Computed values

crystal	space group	functional	shear modulus [GPa]	modulus of elasticity [GPa]	experimental value
Na₂CaP₄O₁₂	P4/nbm	DFT-r2SCAN	44	108	-
CaHo₆Se₈	Fm3̄m	DFT-r2SCAN	46	115	-
CaAl2O4	P21/c	DFT-PBEsol	45	115	-
Al2Ti5N3	R-3m	DFT-r2SCAN	132	320	-
beta-Mg3As2	P-3m1	DFT-r2SCAN	26	69	-
BaGaBi₂	C2/c	r²SCAN+rVV10	16	42	-
MgHgZn₂S₄	I4̄2m	DFT-r2SCAN	25	66	-
NbMoO₄	Cmmm	DFT-r2SCAN	78	209	-
Mg3In2S6	C2/m	DFT-PBEsol	39	97	-
Sr2Sc2(B2O5)(BO3)2	P-1	DFT-r2SCAN	53	137	-
wurtzite-stannite Cu₂CdGeS₄	Pmn2₁	DFT-r2SCAN	30	79	-
CuGaI₄	I4̄	DFT-r2SCAN	7	17	-
Rb2Mn3Br8	R-3m	r²SCAN+U+rVV10	9	23	-
Zr2Ge3Si	Pmma	DFT-r2SCAN	84	205	-
HfVSi	P4/nmm	DFT-r2SCAN	80	207	-
tongbaite (Cr₃C₂)	-	DFT-r2SCAN	166	401	shear modulus 182 GPa (polycrystal, ultrasonic interferometry), Young's modulus 400 GPa